Calculated properties

Compound & Symmetry & System & Theory & Remark & Net moment [μB per atom] & experimental value \\
\hline
ZrFe6Ga6 & Immm & - & DFT (PBE) & - & 0.84 & - \\
MnO & R-3m & - & DFT (PBEsol) & - & 0.00 & - \\
InFePBr & P4mm & - & DFT-LDA & - & 0.55 & - \\
Mn2SeTe & P3m1 & - & DFT (PBE) & not the ground state & 2.49 & - \\
Ba3Mn4Si16 & I4/mmm & - & DFT (PBE) & - & 0.27 & - \\
MnPbS2 & C2/m & - & DFT-LDA & - & 0.00 & - \\
Na4Fe3ZnAs4 & Pmm2 & - & DFT (PBE) & - & 0.66 & - \\
PtFeNi6 & Fm-3m & +1.5% (001) biaxial strain & DFT (PBEsol) & - & 0.86 & - \\
EuCd2P2 & P-3m1 & external pressure of 6 GPa & DFT-LDA & - & 1.40 & EuCd2P2 (trigonal CaAl2Si2-type, P-3m1) at ambient pressure: saturation moment per atom = 1.38 μB (1.8 K, magnetometry) \\
Fe2Pt2Ni & I4mm & lattice fixed to that of Fe2Co2Ni & vdW-DF-cx & - & 0.93 & - \\
NaEuZn2 & P4/mmm & at 2 GPa & DFT (PBE) & - & 0.00 & - \\
MnFe6Co & P4/mmm & ordered P4/mmm structure with 100% unlike-atom pairs & DFT (PBEsol) & - & 2.07 & - \\
CoMg2 & P-3m1 & - & DFT (PBEsol) & - & 0.40 & - \\
CsCaVF6 & Imma & - & PBE+U & - & 0.00 & - \\
FeBr3 & R-3 & -2.4% (0001) biaxial strain & HSE03 & - & 0.00 & - \\
Ag2MnTlF7 & Imma & - & r2SCAN meta-GGA & - & 0.00 & - \\